hexagonal SiO₂ (silicon dioxide) (P6₂22, no. 180), biaxial ε∥ = +1%, (0001) plane
functional: PBE+D3(BJ)
mean atomic volume: 14.0 Å³/atom
measured: unstrained SiO2 (P6222): volume = 13.23 Å³/atom (diffraction)

orthorhombic Sr₂HfTiO₆ (Amm2, no. 38), biaxial ε∥ = +0.75%, (001) plane
functional: MACE-MPA-0 (machine-learned potential)
mean atomic volume: 13.6 Å³/atom

orthorhombic BaCaZr₂O₆ (Pmm2, no. 25)
functional: DFT (LDA)
mean atomic volume: 14.1 Å³/atom

monoclinic In₃PAsSb (Cm, no. 8)
functional: MACE-MPA-0 (machine-learned potential)
mean atomic volume: 30.5 Å³/atom

rock salt germanium monotelluride
functional: DFT-PBEsol
mean atomic volume: 25.6 Å³/atom
measured: volume = 27.27 Å³/atom (diffraction)

cubic Mg₃CuO₄ (Pm3̄m, no. 221), biaxial ε∥ = -0.5%, (001) plane
functional: DFT-PBEsol
mean atomic volume: 9.3 Å³/atom

tetragonal SrPbSn₂O₆ (I4̄2m, no. 121)
functional: MACE-MPA-0 (machine-learned potential)
mean atomic volume: 13.8 Å³/atom

InGaAl2O6 (R3)
functional: PET-OMAD-S (machine-learned potential)
mean atomic volume: 9.8 Å³/atom

monoclinic SiSn (C2/c, no. 15)
functional: GFN1-xTB (tight binding)
mean atomic volume: 26.7 Å³/atom

tetragonal Li₂La₂Ti₃O₁₀ (I4/mmm, no. 139), biaxial ε∥ = +1.5%, (110) plane
functional: DFT-PBEsol
mean atomic volume: 11.6 Å³/atom

rhombohedral Sn₂GeSi₇ (R3m, no. 160), biaxial ε∥ = +3%, (0001) plane
functional: rev-vdW-DF2
mean atomic volume: 24.8 Å³/atom

CaCuOS (Pmmm), at 10 GPa
functional: MACE-MPA-0 (machine-learned potential)
mean atomic volume: 14.9 Å³/atom